Calculated properties

Ti$_{3}$B$_{4}$ (Immm, No. 71) by rSCAN => computed band-gap energy 0.00 eV
AlRu$_{3}$Nb$_{4}$ (P4/mmm, No. 123) by AM05 => mean density of states in a window of roughly ±0.2 eV centred on E$_{F}$ 1.084 states/eV per atom
La$_{6}$As$_{2}$Se$_{3}$S (C2, No. 5), keeping the La$_{6}$P$_{2}$Se$_{3}$S lattice by BLYP => mean density of states in a window of roughly ±0.4 eV centred on E$_{F}$ 0.509 states/eV per atom
Ag2HgSiS3Te (Cm) by r²SCAN+D3(BJ)-ATM => atomic volume 23.9 Å^3/atom
lonsdaleite Ge, ε$_{biax}$ = +1.2% in the (11$\bar{2}$0) plane by Tersoff (force field) => atomic volume 23.0 Å^3/atom; vs observed: unstrained Ge (Fd-3m): volume = 22.64 Å³/atom (298 K, diffraction)
TiMn3Au8 (Immm) by GGA-PBEsol (remark: doubtful: it relaxed to a cell whose proportions differ from the given one's by over 8%) => mean density of states in a window of roughly ±0.4 eV centred on E$_{F}$ 0.435 states/eV per atom, degree of spin polarisation around E$_{F}$ 14.51 %, largest normal-mode wavenumber at the simulation cell's Brillouin-zone center 228.0 1/cm, largest atomic spin magnetic moment 3.954 Bohr magnetons, formation energy referenced to the I4/mmm phases of MnAu$_{2}$ and TiAu$_{2}$ 8.941 meV atom⁻¹
Sn$_{2}$SrBaS$_{4}$ (P2/m, No. 10) by OFR2 => atomic volume 26.9 Å^3/atom
Sn2Si3Ge5 (R3m) by PET-OMAD-S (machine-learned potential) => Hill-averaged shear modulus G$_{H}$ 30.89 GPa, VRH Young's modulus 79.44 GPa, elastic tensor component C$_{11}$ 107.1 GPa, elastic tensor component C$_{12}$ 40.48 GPa, elastic tensor component C$_{13}$ 35.31 GPa, elastic tensor component C$_{33}$ 120.3 GPa
HfCuAl (Immm), on the lattice of HfCuZn by vdW-DF2 => mean density of states in a window of roughly ±0.2 eV centred on E$_{F}$ 0.794 states/eV per atom
Cu$_{3}$Sc$_{4}$ (R$\bar{3}$m, No. 166) by SevenNet-l3i5 (machine-learned potential) => lowest Γ-point phonon frequency excluding acoustic modes (imaginary reported as negative) 83.09 1/cm
SnPb$_{3}$S$_{4}$ (R$\bar{3}$m, No. 166) by r²SCAN => lowest Γ-point phonon frequency excluding acoustic modes (imaginary reported as negative) -39.66 1/cm
TiTaGe2 (Pmmm) by LDA => mean density of states in a window of roughly ±0.2 eV centred on E$_{F}$ 0.683 states/eV per atom, average v$_{F}$ 4.030 10⁵ m/s
Cd$_{2}$SrBaO$_{2}$S$_{2}$ (P3m1, No. 156) by LDA+U => directional harmonic mean hole mass ⟨1/m$_{h}$*⟩⁻¹ 0.507 m_e
GaAl$_{3}$N$_{2}$As$_{2}$ (Cmm2, No. 35) by GGA-PBEsol => lowest Γ-point phonon frequency excluding acoustic modes (imaginary reported as negative) 100.7 1/cm
AlIn$_{2}$NSb$_{2}$ (I$\bar{4}$m2, No. 119) by HISS => computed band-gap energy 0.00 eV
Al$_{4}$FeMn$_{3}$ (P4/mmm, No. 123), ε$_{biax}$ = -1.5% in the (110) plane by GGA-PBEsol => mean density of states in a window of roughly ±0.2 eV centred on E$_{F}$ 0.738 states/eV per atom, degree of spin polarisation around E$_{F}$ -61.34 %, largest atomic spin magnetic moment 1.996 Bohr magnetons, E$_{strain}$ 5.572 meV atom⁻¹, mean biaxial stress (tension positive) -4.955 GPa